| Crystal | Space group | System | Theory | Mean atomic volume [Å³/atom] | lab value |
|---|---|---|---|---|---|
| AgIn₄ | I4/mmm | - | DFT (r2SCAN) | 23.9 | - |
| ε-FeSi | P2₁3 | -0.5% biaxial strain in the (111) plane | DFT (PBE) | 10.9 | - |
| Sn₃PO₄F₃ | R3 | -1% biaxial strain in the (0001) plane | DFT (LDA) | 15.7 | unstrained Sn3PO4F3 (R3): volume = 17.34 Å³/atom (diffraction) |
| KO₃Cl | Pnma | - | MACE-MPA-0 (machine-learned potential) | 19.2 | volume = 17.35 Å³/atom (296 K, diffraction) |